First-principles data

Compound, Space group, Functional, Result, experiment
TmAu3, Pmmn, DFT (PBEsol), cell length a 4.927 Å; unit cell dimension b 5.961 Å; lattice parameter c 5.062 Å, "a = 5.068, b = 6.03, c = 4.93 Å (diffraction, on the paper's own axes)"
K3Mo10O30, C2/m, r2SCAN+D3, cell length a 18.203 Å; unit cell dimension b 7.521 Å; lattice parameter c 9.879 Å; interaxial angle β 117.92 degrees, -
orthorhombic Ta3N5, -, r2SCAN0, cell length a 3.852 Å; unit cell dimension b 10.224 Å; lattice parameter c 10.258 Å, "a = 3.893, b = 10.264, c = 10.264 Å (diffraction, on the paper's own axes)"
RuIn3, P42/mnm, r2SCAN meta-GGA, cell length a 7.025 Å; lattice parameter c 7.303 Å, "a = 6.995, c = 7.236 Å (powder X-ray diffraction)"
K3Ta2AsS11, Cc, HSE06 hybrid DFT, cell length a 14.462 Å; unit cell dimension b 12.919 Å; lattice parameter c 9.715 Å; interaxial angle β 99.07 degrees, -
CsCl-type LaAg, Pm-3m, revPBE, cell length a 3.868 Å, "a = 3.792 Å (1.8 K, neutron diffraction)"
HgTe, F-43m, DFT-LDA, cell length a 6.434 Å, "a = 6.453 Å (zincblende, 300 K)"
L12 Cu3Au, Pm-3m, rev-vdW-DF2, cell length a 3.758 Å, a = 3.75 Å (L1_2)